## Ge3Si [R3m, no. 160], (11-20)-oriented surface, d_slab = 6.0 Å, hydrogen termination
DFT-r2SCAN results
IP: 4.77 eV

## Hg3ZnTe4 [P-43m, no. 215]
Stillinger-Weber (force field) results
Debye temperature derived from elastic moduli: 151.8 K

## wurtzite ZnO [P63mc, no. 186], (10-10)-oriented surface, 11.2 Å thick layer
DFT-PBEsol results
E_vac − E_CBM: 5.00 eV
experimental value: electron affinity 4.6 eV ((10-10) face)

## YLaO3 [P21/m, no. 11], (010)-oriented surface, 3.7 Å thick layer
vdW-DF-C09 results
E_vac − E_CBM: 0.98 eV

## AlGaInP3 [Cm, no. 8], V_P^× center (next to 1 Al, 1 Ga and 2 In), relative to the pure elements, supercell of 36 atoms
PET-OMat-S+D3(BJ) (machine-learned potential) results
energy of formation: 2.53 eV

## Ga3AlN4 [Cm], (010) surface, 6.4 Å film
DFT-PBE results
specific surface energy: 1.75 J m⁻²

## NbTaN2 [P-6m2, no. 187], (11-20)-oriented surface, 7.4 Å thick layer
DFT-PBEsol results
specific surface energy: 2.91 J m⁻²

## InGaSe2 [Cm], sheet, 2 layers
DFT (LDA) results
E_vac − E_CBM: 4.54 eV

## MoO3-II, nanosheet, 1L nanosheet
rev-vdW-DF2 results
E_vac − E_CBM: 7.02 eV
experimental value: MoO3 (Pnma): electron affinity 6.4 eV

## Fe2P-type Pt2Ge [P-62m, no. 189]
PET-OMAD-S (machine-learned potential) results
formation energy: -0.38 eV atom⁻¹

## CoFeB [Fmmm, no. 69], (110)-oriented surface, 5.3 Å thick layer
DFT-PBEsol results
magnetic moment per atom: 1.05 μB per atom

## AlGa2PSb2 [P3m1, no. 156], (11-20)-oriented surface, 6.3 Å thick layer
DFT-PBE results
remark: doubtful: it includes the strain energy of another functional's geometry
specific surface energy: 0.51 J m⁻²

## CrSiTe3, Si_Cr^× center in a sheet, relative to the pure elements, supercell of 30 atoms
PET-OMat-S+D3(BJ) (machine-learned potential) results
energy of formation: 0.90 eV

## Sc5Si3 [P63/mcm, no. 193]
DFT-PBE results
mean density of states in a window of roughly ±0.4 eV centred on E_F: 0.680 states/eV per atom

## Nb2YLaO8 [C2, no. 5]
SevenNet-l3i5 (machine-learned potential) results
incompressibility: 111 GPa

## ZnGeN2 [P3m1, no. 156], (11-20)-oriented surface, 8.0 Å thick layer
DFT-PBE results
specific surface energy: 1.07 J m⁻²

## Zr2N [P42/mnm, no. 136], (100)-oriented surface, 10.7 Å thick layer
DFT-PBEsol results
mean nearest-neighbor separation: 2.222 Å
vertical distance between the film's topmost and bottommost nuclei: 9.667 Å
minimum atomic pair distance r_min: 2.127 Å

## AlNi [R-3m, no. 166], Ni_Al^× center, supercell size: 32 atoms
DFT-r2SCAN results
mean density of states in a window of roughly ±0.4 eV centred on E_F: 0.524 states/eV per atom

## ZrSi2O6 [C222, no. 21]
DFT-PBEsol results
lattice constant a: 5.187 Å
b lattice parameter: 9.909 Å
cell length c: 6.006 Å
ρ: 2.619 g/cm3
mean nearest-neighbor separation: 1.659 Å
mean Si–neighbor distance (4 nearest neighbors): 1.623 Å

## Mo2W3 [Fmmm, no. 69]
RPBE results
mean density of states in a window of roughly ±0.2 eV centred on E_F: 0.492 states/eV per atom

## ZrTi2CN2 [I4mm, no. 107], (110)-oriented surface, 4.4 Å thick layer
DFT-PBEsol results
mean density of states in a window of roughly ±0.2 eV centred on E_F: 0.459 states/eV per atom

## D022 Al3Nb [I4/mmm, no. 139]
DFT-PBE results
mean density of states in a window of roughly ±0.4 eV centred on E_F: 0.143 states/eV per atom

## MnP-type WP [Pnma], (100) surface, 11.4 Å film
DFT (LDA) results
mean nearest-neighbor separation: 2.431 Å
vertical distance between the film's topmost and bottommost nuclei: 10.20 Å
minimum atomic pair distance r_min: 2.399 Å

## VTa2 [Fmmm, no. 69], (001)-oriented surface, 13.3 Å thick layer
DFT (LDA) results
mean density of states in a window of roughly ±0.2 eV centred on E_F: 1.311 states/eV per atom